MACE-MPA-0 (machine-learned potential) run on LiCaAlF₆ (LiCAF) finished: cell volume per atom = 12.2 A^3/atom; vs measured: volume = 11.63 Å³/atom (diffraction)
SevenNet-0 (machine-learned potential) run on HfCoNiSi₂ (No. 22), I-4m2 ordering finished: cell volume per atom = 13.5 A^3/atom
PBE run on BeZnS₂ (No. 166) finished: cell volume per atom = 14.5 A^3/atom
PBE+D3(BJ) run on Bi₂SbTe₃ (No. 156) finished: cell volume per atom = 32.8 A^3/atom
PBEsol run on HfTiTa2O8 (C222) finished: cell volume per atom = 12.9 A^3/atom
PBE run on SnSi₂Ge₃ (No. 8), Cm ordering finished: cell volume per atom = 24.5 A^3/atom
PBEsol+D3(BJ) run on Ga₂AlAs₃ (No. 119) finished: cell volume per atom = 22.4 A^3/atom
AM05 run on Li4In2GaSb (R-3m) finished: cell volume per atom = 18.5 A^3/atom
PBE+D3 run on ceria (CeO₂) (No. 225) finished: cell volume per atom = 13.5 A^3/atom; vs measured: volume = 13.20 Å³/atom (diffraction)
PBEsol run on YLiTi₂O₆ (No. 31) finished: cell volume per atom = 10.6 A^3/atom
MS2 run on Ti₂WCN₂ (No. 156) finished: cell volume per atom = 9.8 A^3/atom
PBE run on Dy₂PrFe₆Ni₃ (No. 166) finished: cell volume per atom = 15.4 A^3/atom